Simulation summary

A substitutional Sb impurity at the Si site in TiRuSi [Pnma, No. 62] (Sb doping level: 12.5%) was studied in r²SCAN, where its length of lattice vector a equals 6.159 Å, its unit cell dimension b equals 3.974 Å, its c equals 7.255 Å, its average distance from the dopant site to its 9 nearest neighbors equals 2.740 Å and its relative variation of the volume per atom equals 2.608 %.

Mg2Cd4SSe5 [Pm, No. 6] was studied in r²SCAN, where its length of lattice vector a equals 7.370 Å, its unit cell dimension b equals 4.266 Å and its c equals 10.44 Å.

YFe4P11Se [Cm, No. 8] was studied in r²SCAN, where its length of lattice vector a equals 11.03 Å, its unit cell dimension b equals 7.811 Å and its c equals 7.812 Å.

Within r²SCAN, a substitutional Ni impurity at the Au site in MnAuZn6 [P4/mmm, No. 123] (1 out of 4) is found to have a length of lattice vector a of 3.947 Å, a c of 7.230 Å, an average distance from the dopant site to its 12 nearest neighbors of 2.648 Å and a relative variation of the volume per atom of -1.889 %.

Within r²SCAN, a substitutional Hg impurity at the Ga site (site 3 of 3) in YCu6Ga6 [C2/m, No. 12] (1 out of 12) is found to have a length of lattice vector a of 9.943 Å, a unit cell dimension b of 8.698 Å, a c of 5.094 Å, an average distance from the dopant site to its 6 nearest neighbors of 2.647 Å and a relative variation of the volume per atom of 1.877 %.

A substitutional La impurity at the Cd site in Cd2Zn3O5 [Imm2, No. 44] (1 out of 6) was studied in r²SCAN, where its length of lattice vector a equals 3.359 Å, its unit cell dimension b equals 16.93 Å, its c equals 4.825 Å, its average distance from the dopant site to its 4 nearest neighbors equals 2.290 Å and its relative variation of the volume per atom equals 2.463 %.

Within GGA-PBEsol, a substitutional Cr impurity at the Fe site (site 2 of 3) in Fe2Co3Ge [P-3m1, No. 164] (1 out of 12) is found to have a length of lattice vector a of 3.976 Å, a c of 9.808 Å, an average distance from the dopant site to its 8 nearest neighbors of 2.488 Å and a relative variation of the volume per atom of 0.273 %.

In6NPAs4 [Pm, No. 6] was studied in r²SCAN, where its length of lattice vector a equals 5.828 Å, its unit cell dimension b equals 4.156 Å and its c equals 12.62 Å.

Within r²SCAN, Hf3Zr2C2N3 [I4mm, No. 107] is found to have a length of lattice vector a of 3.250 Å, a c of 23.00 Å, a mass per unit volume of 10.72 g/cm^3, a mean nearest-neighbor separation of 2.283 Å and a shortest interatomic distance d_min of 2.251 Å.

A substitutional Ti impurity at the Co site in delafossite PdCoO2 [R-3m, No. 166] (1 out of 7) was studied in r²SCAN, where its length of lattice vector a equals 2.844 Å, its c equals 17.97 Å, its average distance from the dopant site to its 6 nearest neighbors equals 1.960 Å and its relative variation of the volume per atom equals 2.198 %.

Sr2Ir2CuSi3 [Amm2, No. 38] was studied in r²SCAN, where its length of lattice vector a equals 4.157 Å, its unit cell dimension b equals 4.247 Å, its c equals 17.14 Å, its mass per unit volume equals 7.765 g/cm^3, its mean nearest-neighbor separation equals 2.588 Å and its shortest interatomic distance d_min equals 2.388 Å.

S substituting for I in Rb2MgCl2I2 [I4/mmm] (1 in 10) was studied in r²SCAN, where its length of lattice vector a equals 5.129 Å, its c equals 18.00 Å, its mean nearest-neighbor distance dNN of the dopant site equals 2.494 Å and its relative variation of the volume per atom equals -0.883 %.

Within HSE, rhombohedral KNbO3 is found to have a length of lattice vector a of 5.671 Å, a c of 6.983 Å, a mass per unit volume of 4.611 g/cm^3, a mean nearest-neighbor separation of 2.049 Å and a mean K–neighbor distance (12 nearest neighbors) of 2.843 Å. Experiment gives KNbO3 (Amm2) a density of 4.59 g/cm³ (298 K).

B substituting for C (site 1 of 4) in Si8C7Ge [Amm2] (1 in 14) was studied in r²SCAN, where its length of lattice vector a equals 6.395 Å, its unit cell dimension b equals 6.382 Å, its c equals 9.067 Å, its average distance from the dopant site to its 4 nearest neighbors equals 1.964 Å and its relative variation of the volume per atom equals 1.116 %.

Within HSE, CuSiF6 [P-1, No. 2] is found to have a length of lattice vector a of 4.884 Å, a unit cell dimension b of 5.045 Å, a c of 5.075 Å, a mass per unit volume of 3.670 g/cm^3, a mean nearest-neighbor separation of 1.721 Å and a mean Si–neighbor distance (6 nearest neighbors) of 1.694 Å.

Within GGA-PBEsol, a substitutional Al impurity at the Zn site (site 2 of 4) in Hf3VZn8 [Cm, No. 8] (1 out of 24) is found to have a length of lattice vector a of 8.753 Å, a unit cell dimension b of 5.053 Å, a c of 8.781 Å, an average distance from the dopant site to its 6 nearest neighbors of 2.563 Å and a relative variation of the volume per atom of 0.259 %.

TiV2Mn [Immm, No. 71] was studied in r²SCAN, where its length of lattice vector a equals 2.944 Å, its unit cell dimension b equals 4.156 Å, its c equals 8.615 Å, its mass per unit volume equals 6.449 g/cm^3, its mean nearest-neighbor separation equals 2.499 Å and its mean Ti–neighbor distance (14 nearest neighbors) equals 2.754 Å.

Within r²SCAN, CdGeN2 [I-42d, No. 122] is found to have a length of lattice vector a of 4.920 Å and a c of 8.624 Å.

A substitutional I impurity at the Te site in NiAs-type PdTe (1 out of 16) was studied in r²SCAN, where its length of lattice vector a equals 4.187 Å, its c equals 5.768 Å, its average distance from the dopant site to its 6 nearest neighbors equals 2.934 Å and its relative variation of the volume per atom equals 0.767 %.

Within r²SCAN, a substitutional Be impurity at the Mg site in Mg3N2 [Ia-3, No. 206] (1 out of 24) is found to have a length of lattice vector a of 9.884 Å and a relative variation of the volume per atom of -1.459 %.

La3AgO6 [P2/m, No. 10] was studied in HSE, where its length of lattice vector a equals 3.956 Å, its unit cell dimension b equals 5.736 Å, its c equals 6.992 Å, its mass per unit volume equals 6.683 g/cm^3, its mean nearest-neighbor separation equals 2.169 Å and its lattice parameter β (conventional cell) equals 103.6 deg.

RuO2 [Pa-3, No. 205] was studied in r²SCAN, where its length of lattice vector a equals 4.844 Å, its mass per unit volume equals 7.777 g/cm^3, its mean nearest-neighbor separation equals 1.983 Å and its mean Ru–neighbor distance (6 nearest neighbors) equals 1.983 Å. In experiments on it, a = 4.859 Å (time-of-flight neutron powder diffraction). In experiments on RuO2 (tetragonal, P42/mnm), the density is 6970 kg/m³, or 6.97 g/cm³ (298 K).

Sr3RuO6 [R-3] was studied in r²SCAN, where its length of lattice vector a equals 9.814 Å and its c equals 11.34 Å.

Within r²SCAN, a substitutional Au impurity at the Ag site (7-fold site) in LaAg8Te6 [R-3, No. 148] (1 out of 16) is found to have a length of lattice vector a of 7.806 Å, a c of 23.21 Å, an average distance from the dopant site to its 7 nearest neighbors of 2.898 Å and a relative variation of the volume per atom of -0.535 %.